Computed values

1. Ga3As2Bi (No. 119): LDA formation energy -0.2 eV/atom
2. YSbTe4 (No. 187): PBE+D3(BJ) density of electronic states g(E) within roughly 0.2 eV on either side of the Fermi level 0.597 states/eV per atom
3. ordered Sn0.25Si0.75 (No. 164), -0.5% biaxial strain in the (10-10) plane: PET-OMat-S (machine-learned potential) (remark: without LO-TO splitting) ω_max(Γ) 464 1/cm
4. ordered Hf0.5Zr0.5N (No. 123), +1.6% biaxial strain in the (001) plane: PBEsol lattice parameter a 3.250 Å, unit-cell parameter c 4.489 Å, volumetric mass density 10.43 g/cm3, nearest-neighbor distance averaged over all atoms 2.244 Å, shortest N–neighbor distance in the first coordination shell 2.244 Å, maximum first-shell N–neighbour separation r_max 2.298 Å
5. cadmium metasilicate (No. 31), at 2 GPa: PBE volume per atom 13 Å^3/atom [observed: CdSiO3 (P21/c) at ambient pressure: volume = 12.62 Å³/atom (293 K, diffraction)]
6. BeCd3S3Se (No. 156): r²SCAN (remark: doubtful: it includes the strain energy of another functional's geometry) formation energy -0.8 eV/atom
7. AlSb (F-43m): r²SCAN (remark: without LO-TO splitting) ω_max(Γ) 314 1/cm [observed: highest zone-centre phonon = 319 cm⁻¹ (infrared reststrahlen reflectivity)]
8. ordered Hf0.25Zr0.75S2 (No. 115): HSE06@PBE calculated direct gap E_g,dir 1.860 eV